the tungsten sulfide WS2 (P6_3/mmc) was studied in GW (G₀W₀@PBE), where its calculated electronic band gap equals 1.39 eV. Measurements on WS2 (P63/mmc) find a band gap of 1.4 eV (indirect, bulk).

Within SevenNet-l3i5 (machine-learned potential), the niobium phosphide NbP (P6_3/mmc) is found to have an average volume per atom of 19.6 A^3/atom.

the calcium lanthanum gold silicide CaLaAuSi3 (Amm2) (at the lattice parameters of BaLaAuSi3) was studied in DFT (r2SCAN), where its mean NN distance equals 2.724 Å and its mean distance between the calcium site and the 12 closest atoms equals 3.390 Å.

ordered GeS0.5Te0.5 (Pm) was studied in DFT (PBEsol), where its average volume per atom equals 24.0 A^3/atom.

Within DFT (PBEsol), Sn4S5Se3 (Cm) (-1.5% biaxial strain in the (001) plane) is found to have a lattice parameter a of 12.57 Å, a b lattice parameter of 7.438 Å, a c lattice constant of 7.372 Å, a crystal density of 5.070 g/cm^3, a mean NN distance of 2.600 Å and a shortest Sn–neighbor distance in the first coordination shell of 2.567 Å.

ordered In0.5Ga0.5N (P3m1) was studied in PBE0@PBE, where its calculated minimum direct band gap equals 1.914 eV. Experiment gives In0.5Ga0.5N (alloy, wurtzite, P63mc) a band gap of 1.75 eV (film, 295 K, optical absorption).

Within MACE-MPA-0 (machine-learned potential), the lanthanum titanium vanadium oxide La2TiVO6 (P4/mmm) is found to have an average volume per atom of 12.4 A^3/atom.

Within DFT (LDA), monoclinic HfO2 (P21/c) is found to have an average volume per atom of 11.0 A^3/atom. Experimentally, it has a volume of 11.53 Å³/atom (diffraction).

the tantalum oxide Ta2O5 (Pmmn) (at 10 GPa) was studied in DFT (PBE), where its average volume per atom equals 13.3 A^3/atom. In experiments on Ta2O5 (Pmmm) at ambient pressure, the volume is 12.73 Å³/atom (diffraction).

Within DFT (LDA), GeSi2C2 (R3m) (at 4.5 GPa) is found to have a DOS within ~0.2 eV of EF of 0.203 states/eV per atom.

Within DFT (PBE), the yttrium scandium aluminum nitride YScAlN3 (C2/m) (at 1.5 GPa) is found to have a longest Y bond length in the first coordination shell of 2.506 Å and a ΔV/V of -0.874 %.

rutile WO2 (P42/mnm) was studied in DFT (PBEsol) (remark: without LO-TO splitting), where its highest Γ-point phonon frequency equals 743 cm^-1.

Within DFT (PBE), face-centered cubic In is found to have an average volume per atom of 27.6 A^3/atom. In the lab, In (I4/mmm) shows a volume of 26.02 Å³/atom (diffraction).

Within DFT (r2SCAN), Sc2GaN3 (P-3m1) is found to have an electron band mass of 0.42 m₀.

the yttrium scandium nitride YScN2 (I4_1/amd) was studied in DFT (PBEsol), where its average volume per atom equals 12.8 A^3/atom.

CsCl-type FeCo was studied in DFT (PBE), where its lattice parameter a equals 2.841 Å, its crystal density equals 8.308 g/cm^3, its mean NN distance equals 2.461 Å, its shortest Co–neighbor distance in the first coordination shell equals 2.461 Å and its longest Co bond length in the first coordination shell equals 2.461 Å. As measured, it has a = 2.855 Å (CsCl type (B2)) and a density of 8.2 g/cm³ (wairauite).

Within hybrid DFT (HSE06), the magnesium cadmium aluminum oxide MgCdAl4O8 (F-43m) is found to have a calculated electronic band gap of 5.33 eV.

intermetallic GdAuIn (P-62m) was studied in DFT (PBEsol), where its calculated electronic band gap equals 0.00 eV.

Within DFT (PBE), Sb3V3N8 (Pm) is found to have a crystal density of 4.348 g/cm^3, a mean NN distance of 1.881 Å, a lattice parameter a of 7.930 Å, a b lattice parameter of 3.223 Å, a c lattice constant of 9.433 Å and a conventional unit cell angle β of 93.52 deg.

Within DFT (r2SCAN), the yttrium scandium aluminum nitride YScAl4N6 (Cm) is found to have a hole effective mass (harmonic mean over directions) of 1.431 m₀.

Within hybrid DFT (HSE06), AgCuO (Cmme) (remark: doubtful: the step to a band edge, which was taken from another method's bands, may not hold here) is found to have a calculated electronic band gap of 1.52 eV.

Mg7La (P4/mmm) (+2% biaxial strain in the (001) plane) was studied in DFT (PBEsol), where its softest optical mode frequency at q = 0 (negative if unstable) equals 51.94 cm^-1.

Within revTPSS, intermetallic W3Nb (P2/m) is found to have an average volume per atom of 16.2 A^3/atom.

Within DFT (PBEsol), the tantalum niobium phosphide TaNb2P3 (C2/m) is found to have a calculated electronic band gap of 0.00 eV.